Computed values

Q: What does SevenNet-l3i5 (machine-learned potential) give for HgTl2PbBr4 (C2/m, monoclinic) (remark: doubtful: it relaxed to a cell whose proportions differ from the given one's by over 8%)?
A: The B_0 is 5 GPa.

Q: What does PBEsol give for GeSi13 (Cm, monoclinic)?
A: The directional harmonic mean hole mass ⟨1/m_h*⟩⁻¹ is 0.210 m₀.

Task: estimate the TASK result for C6H2Cl2O4 (P21/c, monoclinic).
Answer: electron band mass 3.54 m₀

Task: estimate the PBEsol result for Rb2KAg3Sb2 (R-3m, rhombohedral) ((10-10) biaxial strain, ε_∥ = +2%, ε_⊥ = 0) (remark: doubtful).
Answer: directional harmonic mean hole mass ⟨1/m_h*⟩⁻¹ 0.688 m₀

Task: estimate the LDA result for UCo4B (P6/mmm, hexagonal) (remark: doubtful).
Answer: density of states within about 0.4 eV of the Fermi energy 1.297 states/eV per atom, electron spin polarization in an energy window around E_F -23.74 % and highest spin moment of any atom 0.822 μ_B

Q: What does SevenNet-0 (machine-learned potential) give for MnAu3Cd (P21/m, monoclinic)?
A: The lowest optical phonon frequency at Γ (imaginary shown as negative) is 33.86 cm-1.

Task: estimate the PBEsol result for BaBe2ZnB2O6F2 (P-3, trigonal) (at 8 gigapascals).
Answer: V/N 9 A^3/atom

Q: What does PBEsol+DMFT give for BaCuMnS3 (P21/m, monoclinic)?
A: The calculated E_gap is 0.0 eV.

Q: What does HSE12s give for A15 Nb3Sn (Pm-3n) (-3% biaxial strain in the (110) plane, other dimensions held) (remark: doubtful: the cells may differ in a second way, such as a distortion that only some of them made, so their differences needn't come from the stated change)?
A: The density of states within about 0.2 eV of the Fermi energy is 0.918 states/eV per atom.

In the lab, unstrained V3Sn (Pm-3n) shows a volume of 15.44 Å³/atom (diffraction).
Q: What does CHGNet 0.3.0 (machine-learned potential) give for A15 V3Sn (biaxial ε_∥ = -0.5%, (111) plane)?
A: The V/N is 15 A^3/atom.

Q: What does LDA give for AuAlGeSe4 (I-4, tetragonal)?
A: The directional harmonic mean hole mass ⟨1/m_h*⟩⁻¹ is 0.194 m₀, the Hill-averaged shear modulus G_H is 19.19 GPa, the Young's modulus (Voigt–Reuss–Hill average) is 50.65 GPa, the elastic stiffness c11 is 61.26 GPa and the elastic stiffness c12 is 35.92 GPa.

Task: estimate the MS0 result for C6H4Br2O2Te (Pc, monoclinic) (fixed C6H4Br2O2Se cell).
Answer: directional harmonic mean hole mass ⟨1/m_h*⟩⁻¹ 1.938 m₀

Q: What does LDA give for Kr (krypton) (Im-3m, cubic)?
A: The energy relative to fcc is 8.97 meV per atom.

Q: What does PET-MAD-S 1.6 (machine-learned potential) give for Sc2S2Te (Immm)?
A: The Hill-averaged shear modulus G_H is 32.48 GPa, the Young's modulus (Voigt–Reuss–Hill average) is 80.86 GPa, the ν_VRH is 0.245, the longitudinal wave velocity of the polycrystalline aggregate is 5.106 km/s, the v_t (polycrystal) is 2.968 km/s and the Debye characteristic temperature from elastic data is 333.7 K.

Q: What does r²SCAN give for Y2ScNi9 (R-3m, rhombohedral)?
A: The density of states within about 0.4 eV of the Fermi energy is 0.801 states/eV per atom, the electron spin polarization in an energy window around E_F is -29.27 % and the highest spin moment of any atom is 0.319 μ_B.

Q: What does MACE-MPA-0 (machine-learned potential) give for VPtGa (Cmcm) (-3% uniaxial strain along [010])?
A: The V/N is 14 A^3/atom.

Q: What does r²SCAN give for LaGeTaO6 (P42nm, tetragonal)?
A: The V/N is 13 A^3/atom.

Task: estimate the PET-MAD-S 1.6+D3(BJ) (machine-learned potential) result for C3H5I5NNb (Pna21, orthorhombic).
Answer: Hill-averaged shear modulus G_H 3.75 GPa, Young's modulus (Voigt–Reuss–Hill average) 9.82 GPa and ν_VRH 0.308

Q: What does LDA give for CO2 (carbon dioxide) (Pnma, orthorhombic) (Pnma symmetry before optimization) (remark: doubtful: it includes the strain energy of another functional's geometry)?
A: The formation enthalpy is -1.4 eV/atom.

Task: estimate the revM11 result for In8As7Sb (I-42m, tetragonal).
Answer: calculated E_gap 3.8 eV

Task: estimate the LDA result for MgLi2SiS4 (I-42m, tetragonal).
Answer: Debye characteristic temperature from elastic data 367.7 K

Task: estimate the EAM (force field) result for Ni3CoPt4 (C2/m, monoclinic).
Answer: B_0 219 GPa

Task: estimate the PBEsol result for PbP2O6 (P-31m, trigonal) (at 7.5 gigapascals).
Answer: electron band mass 0.80 m₀

Task: estimate the rev-vdW-DF2 result for NbMo2S3Se3 (P3m1).
Answer: V/N 19 A^3/atom

Q: What does r²SCAN give for CsIF6 (R-3) (remark: doubtful)?
A: The directional harmonic mean hole mass ⟨1/m_h*⟩⁻¹ is 4.295 m₀.

As measured, unstrained Ce2PdIn8 (P4/mmm) has a = 4.695, c = 12.21 Å (powder X-ray diffraction).
Task: estimate the PBEsol result for Ce2PdIn8 (P4/mmm, tetragonal) (uniaxially strained by -1.5% along [100]).
Answer: c-axis length 12.09 angstrom, crystal density 8.385 g/cm^3, nearest-neighbor distance averaged over all atoms 3.007 angstrom, smallest first-neighbour distance of indium 2.745 angstrom, largest In–ligand distance in the first coordination shell 3.283 angstrom and mean strain normal to the load axis 0.402 %

Task: estimate the LDA result for C4H16Cl4FeN2 (P21/c, monoclinic) (at 1 gigapascals).
Answer: magnetization M 0.1 μB per atom

Q: What does HISS give for ZrGa (Cmcm)?
A: The density of states within about 0.2 eV of the Fermi energy is 0.412 states/eV per atom and the ⟨v_F⟩ is 5.831 10⁵ m/s.

Q: What does PBEsol give for TiPtNiCd (I-4m2, tetragonal)?
A: The formation enthalpy is -0.4 eV/atom.

Task: estimate the rSCAN result for In6P4SbAs (C222, orthorhombic).
Answer: calculated E_gap 0.4 eV

Q: What does r²SCAN give for Mg2AgO6I (R3, rhombohedral) (ordering with R3 symmetry, 100% of pairs unlike)?
A: The a-axis lattice constant is 5.294 angstrom, the c-axis length is 14.49 angstrom, the crystal density is 5.373 g/cm^3 and the nearest-neighbor distance averaged over all atoms is 1.960 angstrom.

Q: What does SCAN give for Fe7GaN2 (P4/mmm, tetragonal) (remark: doubtful)?
A: The V/N is 11 A^3/atom.